DFT results

Task: estimate the r²SCAN result for β-AgI (P63mc).
Answer: volume 35.5 Å3/atom
As measured, it has a volume of 34.03 Å³/atom (diffraction).

Q: What does PBEsol give for GaBAs2 (R-3m)?
A: The min. optical phonon freq. at Γ (imag. as negative) is 58.96 cm^-1.